DFT results

GeSb$_{2}$Se$_{4}$, ultrathin sheet | PET-MAD-S 1.6 (machine-learned potential) (remark: doubtful: it includes the strain energy of another functional's geometry) | formation energy: -0.2 eV/atom
orthorhombic Ni$_{3}$AgAl$_{4}$ intermetallic (Cmmm) | WC (remark: doubtful: it includes the strain energy of another functional's geometry) | formation energy: -0.5 eV/atom
tetragonal CaHf$_{2}$Pb$_{2}$ intermetallic (P4/nmm) | MACE-MPA-0 (machine-learned potential) | formation energy: 0.2 eV/atom
Ta2Nb2TiMoN6 (P-6) | GGA-PBEsol | formation energy: -1.3 eV/atom
rhombohedral GeSi$_{3}$C (R3m) | GGA-PBE | formation energy: 0.4 eV/atom
CdZn5S5Se (P3m1) | GGA-PBE | formation energy: -0.7 eV/atom
orthorhombic ordered In$_{0.6}$Al$_{0.4}$As (Imm2) | GGA-PBE (remark: doubtful: it includes the strain energy of another functional's geometry) | formation energy: -0.3 eV/atom
monoclinic ordered Pt$_{2}$Ge$_{0.25}$Si$_{0.75}$ (Pm) | r²SCAN (remark: doubtful: it includes the strain energy of another functional's geometry) | formation energy: -0.6 eV/atom
trigonal NiCuSn intermetallic (P3m1) | WC (remark: doubtful: it includes the strain energy of another functional's geometry) | formation energy: 0.1 eV/atom
trigonal GaAl$_{2}$H$_{9}$ (gallium aluminum hydride) (P-3m1) | PET-OMat-S (machine-learned potential) | formation energy: 0.1 eV/atom
Ta2CuAl (Pmmm) | r²SCAN | formation energy: -0.1 eV/atom
tetragonal GeBi$_{2}$Te$_{4}$ (I-4m2) | GGA-PBE | formation energy: -0.1 eV/atom; vs measured: GeBi2Te4 (alloy, R-3m): formation enthalpy = -114 kJ/mol (quantitative DTA)
Sr2InVO6 (P4/mmm) | GGA-PBEsol | formation energy: -2.4 eV/atom
tetragonal GeSc$_{2}$Te$_{4}$ (I-4m2) | DFT-LDA (remark: doubtful: it includes the strain energy of another functional's geometry) | formation energy: -0.9 eV/atom
wurtzite gallium mononitride (P6$_{3}$mc) | PET-OMat-S+D3(BJ) (machine-learned potential) | formation energy: -0.6 eV/atom; vs measured: formation enthalpy = -37.7 kcal/mol (N2 equilibrium pressure)
B1 aluminium antimonide | DFT-LDA | formation energy: 0.0 eV/atom; vs measured: AlSb (F-43m): formation enthalpy = -50.4 kJ/mol (298 K, tabulated standard enthalpy)
cubic MnPtAs (manganese platinum arsenide) (F-43m) | GGA-PBE | formation energy: -0.3 eV/atom
rhombohedral HfNi$_{3}$ intermetallic (R-3m) | PET-OMat-S (machine-learned potential) | formation energy: -0.5 eV/atom; vs measured: HfNi3 (P63/mmc): formation enthalpy = -200 kJ/mol
trigonal MgCdZn$_{4}$O$_{6}$ (magnesium cadmium zinc oxide) (P3m1) | GGA-PBE (remark: doubtful: it includes the strain energy of another functional's geometry) | formation energy: -1.5 eV/atom
orthorhombic ordered Si$_{0.5}$Ge$_{0.5}$ (Pmma) | r2SCAN+SOC (remark: doubtful: it includes the strain energy of another functional's geometry) | formation energy: 0.0 eV/atom
cubic Li$_{4}$NiF$_{7}$ (lithium nickel fluoride) (F-43m) | r²SCAN (remark: doubtful: it includes the strain energy of another functional's geometry) | formation energy: -2.6 eV/atom
GaAl2 (P-3m1) | GGA-PBEsol | formation energy: 0.0 eV/atom
tetragonal Sr$_{2}$ZrRuO$_{6}$ (strontium zirconium ruthenium oxide) (I4/m) | GGA-PBEsol (remark: doubtful: it includes the strain energy of another functional's geometry) | formation energy: -2.7 eV/atom
orthorhombic ordered Hf$_{0.5}$Ti$_{0.5}$C (Cmmm) | GGA-PBE (remark: doubtful: it includes the strain energy of another functional's geometry) | formation energy: -0.1 eV/atom